DFT results

PET-MAD-S 1.6 (machine-learned potential) run on cubic PdTl2F6 (Fm-3m, cubic), uniaxially strained by -1.5% along [110] finished: volume = 17 Å³ per atom
HISS+SOC run on AuInSn (Pmn21) finished: volume = 24 Å³ per atom
hybrid DFT (HSE06) run on tetragonal SrAgBi (I4_1md, tetragonal) finished: volume = 32 Å³ per atom [experimental value: SrAgBi (P63/mmc): volume 29.10 Å³/atom (diffraction)]
hybrid DFT (HSE06) run on orthorhombic Nb5Ni (Cmmm, orthorhombic), pressure: 20 GPa finished: volume = 15 Å³ per atom [experimental value: Nb5Ni (Fd-3m) at ambient pressure: volume 16.44 Å³/atom (diffraction)]
DFT (PBEsol) run on tetragonal sodium tellurate (I-42m, tetragonal) finished: volume = 19 Å³ per atom [experimental value: Na2TeO4 (Pbcn): volume 13.22 Å³/atom (diffraction)]
DFT (PBEsol) run on tetragonal TiMnPt2 (I4/mmm, tetragonal) finished: volume = 14 Å³ per atom
r2SCAN+rVV10 run on Pt2Mo-type MoNi2 (Immm), -1.5% biaxial strain in the (001) plane finished: volume = 12 Å³ per atom
MACE-MPA-0 (machine-learned potential) run on rhombohedral ordered Si0.5Ge0.1Sn0.4 (R3m, rhombohedral), pressure: 2 GPa finished: volume = 26 Å³ per atom